DFT results

Crystal, Space group, System, Functional, Remark, Work function [eV], experimental value
(111)-oriented fluorite-type cobalt disilicide surface, Fm3̄m, 18.4 Å film, RPBE, -, 5.01, CoSi2 (Fm-3m): work function 4.4 eV (approximate mid-value of reported values)
tungsten ditelluride (WTe₂), Pmn2₁, "two-dimensional crystal, 1 layer", DFT-PBE, -, 3.63, "WTe2 (Pmn21): work function 4.9 eV ((001) face, laser ARPES)"
dihafnium silicide (Hf₂Si), I4/mcm, "(101)-oriented surface, 14.0 Å film", WC, -, 3.19, -
NiAs-type BiNi, P63/mmc, "(10-10) surface, 3.6 Å film", DFT-PBEsol, -, 4.59, -
BiVC2, P3m1, "sheet, 2 layers", rev-vdW-DF2, doubtful, 4.59, -
(110)-oriented antifluorite magnesium stannide surface, -, 7.1 Å film, DFT-r2SCAN, -, 4.14, -
(112̄0)-oriented WC-type niobium nitride surface, P6̄m2, 8.9 Å film, DFT-PBEsol, -, 4.14, NbN (phase not stated): work function 3.92 eV
(110)-oriented ZrTiN₂ surface, P4/mmm, 4.4 Å film, DFT-PBEsol, -, 2.53, -
GeSc2Te4, -, "Pb substituting for Sc in a sheet, 1 in 8", DFT-PBEsol, doubtful, 5.40, -
(112̄0)-oriented PtNiSi surface, P3m1, 5.8 Å film, DFT-PBE, -, 4.90, -
(112̄0)-oriented HfVN₂ surface, P6̄m2, 7.4 Å film, DFT-PBE, -, 3.85, -
(001)-oriented gamma-TiCu surface, P4/nmm, 11.9 Å film, DFT-PBEsol, -, 4.20, -
(110)-oriented Fe₂CoPd surface, P4/mmm, 3.9 Å film, DFT (LDA), -, 4.87, -
CuTe, Fm-3m, "(110) surface, 5.7 Å film", PBE+D3(BJ), -, 4.48, -
(100)-oriented orthorhombic dinickel silicide surface, -, 9.8 Å film, DFT-PBEsol, -, 4.73, Ni2Si (Pnma): work function 4.94 eV
(112̄0)-oriented Si₃C surface, R3m, 16.5 Å film, DFT-PBE, -, 4.58, -
NiGa2S4, -, "neutral S vacancy (4-fold site) in a sheet, 28-atom cell", DFT-r2SCAN, doubtful, 5.45, -
Hf3S4Se2, -, "P substituting for S (site 3 of 4) in a sheet, 1 in 12", DFT-r2SCAN, -, 6.42, -
(0001)-oriented tellurium-I surface, -, 10.0 Å film, DFT-HSE06, -, 4.46, Te (P3121): work function 4.7 eV (contact potential)
(112̄0)-oriented Ti₂AlC MAX phase surface, P6₃/mmc, 6.1 Å film, DFT-r2SCAN, -, 3.32, -
rutile VO2, P42/mnm, "(100) surface, 11.3 Å film", DFT (LDA), -, 5.72, VO2 (P21/c): work function 4.81 eV
NbSnS₄, -, "tin-site aluminum in a sheet, 16.7% Al", DFT (LDA), -, 5.94, -
dibarium nitride (Ba₂N), R3̄m, "(101̄1)-oriented surface, 10.1 Å film", DFT-PBEsol, -, 2.09, -
Ta2NbN3, -, "(10-10) film, about 14 Å thick (on the ordered crystal's own axes)", DFT-PBEsol, -, 4.69, -
MoSe2, -, "neutral Mo vacancy in a sheet, under -1% of biaxial strain in its plane, 36-atom cell", DFT-PBE, -, 4.92, -
(101̄0)-oriented AgPd₂AuSn₂ surface, P3̄m1, 4.0 Å film, DFT (LDA), -, 4.55, -
AlTaTe₄, P2/m, "two-dimensional crystal, 1 layer", PBE+D3(BJ), -, 4.88, -
TiNiGe, Pnma, "(100) surface, 9.2 Å film", DFT (LDA), -, 3.21, -
(0001)-oriented WCoAl surface, P3₁12, 6.4 Å film, DFT-PBEsol, -, 4.52, -
ZnSiS₃, R3m, "two-dimensional crystal, 2 layers", optB88-vdW, doubtful, 6.57, -
(110)-oriented FeNi₂ surface, Pmmm, 6.0 Å film, DFT-PBEsol, -, 5.07, -
SnBiSbS₄, -, "sulfur-site arsenic (next to 3 Sb and 3 Sn) in a sheet, 1 in 16", DFT-PBEsol, -, 5.73, -